Calculated properties

Task: estimate the r²SCANh result for Ag24BiO32P7 (I23, #197).
Answer: volume 13.8 Å³ per atom

Q: What does r²SCAN give for Ru2Ba3O9 (R-3c, #167)?
A: The volume is 14.4 Å³ per atom.

Task: estimate the r²SCAN result for Sc3SiTe2 (C2/m, #12).
Answer: volume 24.0 Å³ per atom

Q: What does r²SCAN+U give for Ni3K4O6 (P1, #1)?
A: The volume is 16.2 Å³ per atom.

Task: estimate the r²SCAN result for Ga5RuU (P4/mmm, #123).
Answer: volume 18.1 Å³ per atom

Q: What does r²SCAN+rVV10 give for W3Ba5Li2O15 (P6_3mc, #186)?
A: The volume is 13.5 Å³ per atom.
As measured, it has a volume of 13.64 Å³/atom (diffraction).

Q: What does HSE give for CuGeAsS (Cc)?
A: The volume is 20.3 Å³ per atom.

Task: estimate the r²SCAN result for LaVO4 (P21/c).
Answer: volume 13.9 Å³ per atom
Experimentally, it has a volume of 13.90 Å³/atom (293 K, diffraction).